Simulation summary

crystal; space group; functional; mean atomic volume [Å3/atom]; measured
Ba2BiSbO6; C2/m, monoclinic; r2SCAN meta-GGA; 15.8; volume 15.54 Å³/atom (diffraction)
Ba4GeO6; R-3c, rhombohedral; r2SCAN meta-GGA; 17.2; -
NiPt5; Cmmm, orthorhombic; r2SCAN meta-GGA; 14.7; -
MgIn2N2; P63/mmc; r2SCAN meta-GGA; 14.5; -
Sr6Ca2As2Te5; R-3m; r²SCAN+rVV10; 34.8; -
BaSc11Zr4N16; I4/mmm, tetragonal; r2SCAN meta-GGA; 12.1; -
HfGe2F8; C2/m, monoclinic; r²SCAN+rVV10; 15.0; -
Ni3InC; P6_3/mmc, hexagonal; r2SCAN meta-GGA; 11.4; -
Ti2W5N8; Cmmm, orthorhombic; DFT-LDA; 11.3; -
AgMo6Te6; C2/m, monoclinic; r²SCAN+rVV10; 25.1; volume 24.63 Å³/atom (diffraction)
L12 Pt3Ge; Pm-3m; r2SCAN meta-GGA; 15.2; -
Ti4GaGe3Sb3Te; P-4m2; r2SCAN meta-GGA; 19.0; -